crystal & space group & case & experimental value & theory & remark & result \\
\hline
Al$_{3}$In$_{3}$P$_{5}$As & P1 & cadmium dopant on an indium site (site 2 of 3), 1-in-6 replacement & - & DFT-HSE06 & - & calculated largest gap near E$_{F}$ 1.912 eV; calculated highest occupied to lowest unoccupied eigenvalue gap 0.000 eV \\
W$_{2}$InLiO$_{8}$ & C2/c & zinc dopant on a lithium site, 1-in-4 replacement & - & DFT-r2SCAN & - & calculated largest gap near E$_{F}$ 3.495 eV; calculated highest occupied to lowest unoccupied eigenvalue gap 0.000 eV \\
cubic Hf$_{3}$N$_{4}$ & - & - & band gap 1.8 eV (at an unstated temperature, by x-ray absorption and emission) & optB88-vdW & - & calculated largest gap near E$_{F}$ 1.061 eV; calculated highest occupied to lowest unoccupied eigenvalue gap 1.061 eV \\
post-perovskite MgGeO$_{3}$ & Cmcm & gold dopant on a magnesium site, 1-in-6 replacement & undoped MgGeO3 (Pbca): optical gap 5.68 eV (polycrystal, 295 K, diffuse reflectance) & GW (G0W0@r²SCAN) & - & calculated largest gap near E$_{F}$ 2.595 eV; calculated highest occupied to lowest unoccupied eigenvalue gap 2.595 eV \\
Zn$_{2}$Sn$_{4}$Cd$_{2}$O$_{7}$N & P1 & dopants far apart & - & B3LYP & - & calculated largest gap near E$_{F}$ 0.950 eV; calculated highest occupied to lowest unoccupied eigenvalue gap 0.950 eV \\
TlCaTeI & R3m & neutral vacancy on the calcium sublattice, simulation box of 28 atoms & - & DD-RSH-CAM & - & calculated largest gap near E$_{F}$ 2.275 eV \\
Ag$_{2}$SiS$_{3}$ & Cc & platinum dopant on a silver site (site 1 of 2), 1-in-12 replacement & - & evGW@r²SCAN & doubtful & calculated largest gap near E$_{F}$ 1.379 eV; calculated highest occupied to lowest unoccupied eigenvalue gap 1.379 eV \\
Cr$_{2}$MnSe$_{4}$ & P-1 & neutral vacancy on the manganese sublattice, simulation box of 28 atoms & - & DFT-HSE06 & doubtful: the moment doesn't fit the electron count, so bands are partly filled on this k-mesh & calculated largest gap near E$_{F}$ 0.977 eV; calculated highest occupied to lowest unoccupied eigenvalue gap 0.000 eV; total spin magnetic moment of the cell 3.5 μ_B; largest on-site spin moment 4.363 μ_B \\
BiInS & - & tellurium dopant on a sulfur site in a sheet, 1-in-12 replacement & - & HISS & - & calculated largest gap near E$_{F}$ 2.199 eV; calculated highest occupied to lowest unoccupied eigenvalue gap 2.199 eV \\
BaB$_{2}$SiSe$_{6}$ & P1 & neutral vacancy on the selenium sublattice (site 1 of 6), simulation box of 30 atoms & - & DFT-HSE06 & - & calculated largest gap near E$_{F}$ 2.160 eV; calculated highest occupied to lowest unoccupied eigenvalue gap 2.160 eV \\
Sn$_{3}$HfO$_{8}$ & Cm & - & - & GW (G0W0@HSE06) & - & calculated largest gap near E$_{F}$ 4.884 eV; calculated highest occupied to lowest unoccupied eigenvalue gap 4.884 eV \\
chalcopyrite AgInS2 & I-42d & Zr substituting for Ag, 1 in 10 & undoped AgInS2 (chalcopyrite, I-42d): band gap 1.9 eV & DFT-HSE06 & doubtful: the moment doesn't fit the electron count, so bands are partly filled on this k-mesh & calculated largest gap near E$_{F}$ 1.351 eV; calculated highest occupied to lowest unoccupied eigenvalue gap 0.000 eV; total spin magnetic moment of the cell 1.75 μ_B; largest on-site spin moment 0.933 μ_B \\
cubic GaN & - & fluorine dopant on a nitrogen site, 1-in-16 replacement & undoped GaN (zincblende, F-43m): band gap 3.3 eV (0 K, direct) & DFT-HSE06 & - & calculated largest gap near E$_{F}$ 1.942 eV; calculated highest occupied to lowest unoccupied eigenvalue gap 1.942 eV \\
LT-PtTiGe & - & vanadium dopant on a germanium site, 25% V-doped & - & DD-RSH-CAM & doubtful & calculated largest gap near E$_{F}$ 0.282 eV; calculated highest occupied to lowest unoccupied eigenvalue gap 0.000 eV; total spin magnetic moment of the cell 3 μ_B \\
ilmenite TiNiO$_{3}$ & R-3 & tellurium dopant on a titanium site, 1-in-8 replacement & - & DD-PBE0 & not the ground state & calculated largest gap near E$_{F}$ 1.885 eV; calculated highest occupied to lowest unoccupied eigenvalue gap 1.885 eV; total spin magnetic moment of the cell 16 μ_B; largest on-site spin moment 1.660 μ_B \\
AsSeCl & C2/m & - & - & DD-r²SCANH & - & calculated largest gap near E$_{F}$ 1.701 eV; calculated highest occupied to lowest unoccupied eigenvalue gap 1.701 eV \\
Zr$_{4}$Pb$_{3}$CaO$_{12}$ & P1 & neutral vacancy on the zirconium sublattice (site 3 of 4), simulation box of 40 atoms & - & DFT (LDA) & doubtful & calculated largest gap near E$_{F}$ 1.737 eV \\
wurtzite MgSe & P6$_{3}$mc & sulfur dopant on a selenium site, 1-in-18 replacement & undoped MgSe (zinc blende, F-43m): band gap 4.05 eV (300 K) & DFT-PBEsol & - & calculated largest gap near E$_{F}$ 2.546 eV; calculated highest occupied to lowest unoccupied eigenvalue gap 2.546 eV \\
InGaAsSb & P-4m2 & P substituting for As (next to 4 Ga), 1 in 8 & - & B3LYP & - & calculated largest gap near E$_{F}$ 0.462 eV; calculated highest occupied to lowest unoccupied eigenvalue gap 0.462 eV \\
AlGa$_{5}$AsSb$_{5}$ & P3m1 & - & - & CAM-B3LYP & doubtful: the run may have ended in a false, metastable or unconverged electronic or spin state & calculated largest gap near E$_{F}$ 1.141 eV; calculated highest occupied to lowest unoccupied eigenvalue gap 1.141 eV \\
V$_{2}$BaO$_{6}$ & C2/m & neutral vacancy on the oxygen sublattice (site 2 of 3), simulation box of 27 atoms & - & DFT-HSE06 & - & calculated largest gap near E$_{F}$ 1.886 eV; calculated highest occupied to lowest unoccupied eigenvalue gap 1.277 eV; total spin magnetic moment of the cell 2 μ_B; largest on-site spin moment 0.650 μ_B \\
BeCdSe2 & Pmc21 & As substituting for Se (site 1 of 2), 1 in 16 & - & DFT-HSE06 & - & calculated largest gap near E$_{F}$ 2.268 eV; calculated highest occupied to lowest unoccupied eigenvalue gap 0.000 eV \\
AlIn$_{5}$P$_{2}$As$_{4}$ & P1 & gallium dopant on an indium site (site 1 of 5), 1-in-15 replacement & - & DD-RSH-CAM & - & calculated largest gap near E$_{F}$ 1.036 eV; calculated highest occupied to lowest unoccupied eigenvalue gap 1.036 eV \\
bridgmanite (MgSiO$_{3}$) & - & - & MgSiO3 (enstatite, Pbca): band gap 8.8 eV (300 K, normal-incidence specular reflectance) & vdW-DF-cx & - & calculated largest gap near E$_{F}$ 5.851 eV; calculated highest occupied to lowest unoccupied eigenvalue gap 5.851 eV \\